| crystal | symmetry | system | functional | remark | result | experiment |
|---|---|---|---|---|---|---|
| monoclinic Zn$_{2}$SnMgTe$_{4}$ | C2/m, #12 | - | r²SCAN | - | density 6.208 g/cm3; average nearest-neighbour interatomic distance 2.935 angstrom; a 13.96 angstrom; length of lattice vector b 4.195 angstrom; c lattice constant 7.273 angstrom; ∠(a, c) of the conventional cell 100.1 deg | - |
| orthorhombic NbTa$_{3}$N$_{4}$ | Pmm2, #25 | - | SevenNet-0 (machine-learned potential) | - | E$_{form}$ -1.02 eV per atom | - |
| orthorhombic SiSSe | Ima2, #46 | -1% biaxial strain in the (010) plane | rVV10 | doubtful: it relaxed to a cell whose proportions differ from the given one's by over 8% | volume 26.3 A^3/atom | - |
| rhombohedral AlGa$_{2}$Tl$_{2}$As$_{5}$ | R3m, #160 | on the lattice of Tl2Ga2AlSb5 | HSEsol | - | electronic density of states near the Fermi level (within about 0.2 eV) 0.043 states/eV per atom | - |
| tetragonal GaInN$_{2}$ | P$\bar{4}$m2, #115 | - | B3PW91 | - | calculated bandgap 1.70 eV | In0.5Ga0.5N (alloy, wurtzite, P63mc): band gap 1.75 eV (film, 295 K, optical absorption) |
| KMgCuS2 | P2/c | +4.5% shear strain between [001] and [010] | SevenNet-0 (machine-learned potential) | - | strain energy E$_{s}$ 0.988 meV/atom; shearing stress 0.288 GPa | - |
| trigonal Mn$_{2}$HgCd$_{3}$Te$_{6}$ | P3m1, #156 | - | HSE06 | not the ground state | lowest optical-branch frequency at the BZ center (negative for an imaginary mode) 17.86 1/cm | - |
| trigonal V$_{2}$ZrBaO$_{8}$ | P$\bar{3}$m1, #164 | - | HSE06 | - | E$_{form}$ -3.01 eV per atom | - |
| RhAlBr6 | C2 | - | rVV10 | - | calculated bandgap 1.36 eV | - |
| hexagonal CuNiBaSi | P$\bar{6}$m2, #187 | - | PET-OMat-S (machine-learned potential) | - | volume 20.8 A^3/atom | - |
| trigonal ZnCdMnO$_{3}$ | P$\bar{3}$m1, #164 | - | vdW-DF2 | not the ground state | E$_{form}$ -1.40 eV per atom | - |
| rhombohedral Zn$_{3}$FeTi$_{2}$ | R$\bar{3}$m, #166 | - | PBEsol | doubtful | volume 13.8 A^3/atom | - |
| CsRbZnSe | F-43m | - | r²SCAN | - | direction-averaged hole mass m$_{h}$ (harmonic mean) 0.952 m₀ | - |
| monoclinic HgNa$_{2}$SiS$_{3}$Te | Cm, #8 | - | r²SCAN | without LO-TO splitting | top zone-centre optical mode 539 1/cm | - |
| Zr3CuZn2 | P4/mmm | on the lattice of Ti3CuZn2 | HSE06 | without LO-TO splitting | top zone-centre optical mode 255 1/cm | - |
| rhombohedral InCa$_{2}$KCl$_{6}$ | R3, #146 | - | LAK | doubtful: it includes the strain energy of another functional's geometry | E$_{form}$ -2.39 eV per atom | - |
| B2 CoGa | Pm-3m | +4.5% shear strain between [001] and [110] | r²SCAN | - | average nearest-neighbour interatomic distance 2.411 angstrom; distance from cobalt to the closest atom in its first coordination shell 2.411 angstrom; longest Co–X distance (X = first-shell neighbor) 2.515 angstrom | - |
| EuSc2O4I | P4/mmm | - | r²SCAN | - | lowest optical-branch frequency at the BZ center (negative for an imaginary mode) -45.25 1/cm | - |
| cubic RuYNaH$_{6}$ | F$\bar{4}$3m, #216 | -2.4% biaxial strain in the (111) plane | HSE06 | - | calculated bandgap 3.99 eV | - |
| trigonal Sn$_{2}$Sr | P$\bar{3}$m1, #164 | - | PBEsol | without LO-TO splitting | top zone-centre optical mode 158 1/cm | - |
| TiMoCAs | P-6m2 | - | HSE06 | - | electronic density of states near the Fermi level (within about 0.2 eV) 0.301 states/eV per atom | - |
| rhombohedral V$_{5}$Si | R$\bar{3}$m, #166 | - | HSE06 | - | Hill shear modulus 71.28 GPa; E$_{VRH}$ 191.6 GPa; Hill-averaged Poisson ratio 0.344; polycrystalline longitudinal elastic wave velocity v$_{l}$ 7.063 km s⁻¹; isotropic aggregate V$_{S}$ 3.445 km s⁻¹; Debye temperature derived from elastic moduli 489.6 K | - |
| alpha-zirconium | P6$_{3}$/mmc, #194 | - | optB88-vdW | - | electronic density of states near the Fermi level (within about 0.2 eV) 1.142 states/eV per atom; Fermi-surface average of v$_{F}$ 2.824 10⁵ m/s; intraband plasma frequency ω$_{p}$ (isotropic average) 3.997 eV; unscreened plasma energy in the basal plane 3.870 eV; Drude plasma energy ħω_p along the c axis 4.240 eV; orientation-averaged ρλ product 13.52 10⁻¹⁶ Ω m² | - |
| CdZnAl2In2O8 | Cm | - | Hartree-Fock | - | Hill-averaged Poisson ratio 0.321; polycrystalline longitudinal elastic wave velocity v$_{l}$ 6.365 km s⁻¹; isotropic aggregate V$_{S}$ 3.269 km s⁻¹; Debye temperature derived from elastic moduli 476.2 K | - |
| cubic TaFeSr$_{2}$O$_{6}$ | Fm$\bar{3}$m, #225 | - | HSE06 | not the ground state | largest local spin magnetic moment μ$_{spin}$ 4.192 μB | - |
| trigonal ZnCd$_{2}$Te$_{3}$ | P3m1, #156 | -0.5% biaxial strain in the (0001) plane | HSE06 | - | calculated lowest direct bandgap 1.549 eV; strain energy E$_{s}$ 0.402 meV/atom; ⟨σ$_{∥}$⟩ (tension positive) -0.388 GPa | - |
| cubic Na$_{2}$CsSb | Fm$\bar{3}$m, #225 | - | PBEsol | without LO-TO splitting | top zone-centre optical mode 129 1/cm | - |
| cubic perovskite cesium magnesium chloride | - | at 1 GPa | PBEsol | - | lowest optical-branch frequency at the BZ center (negative for an imaginary mode) 85.58 1/cm; mean clamped-ion dielectric constant 3.137; n$_{∞}$ (orientational average) 1.771; linear birefringence (e-ray index minus o-ray index) 0.000 | - |
| tetragonal Ni$_{2}$AgMo | I4/mmm, #139 | - | PET-OMat-S (machine-learned potential) | - | B$_{0}$ 194 GPa | - |
| tetragonal silver aluminium selenide | P$\bar{4}$m2, #115 | -1.5% biaxial strain in the (001) plane | HSE06 | - | calculated lowest direct bandgap 1.903 eV | unstrained AgAlSe2 (chalcopyrite, I-42d): band gap 2.55 eV |
| orthorhombic ZnCd$_{3}$S$_{2}$Te$_{2}$ | Pmm2, #25 | - | PBEsol | - | volume 27.6 A^3/atom | - |
| trigonal SnCdPbS$_{3}$ | P3m1, #156 | +1.5% biaxial strain in the (0001) plane | SevenNet-0 (machine-learned potential) | without LO-TO splitting | top zone-centre optical mode 240 1/cm | - |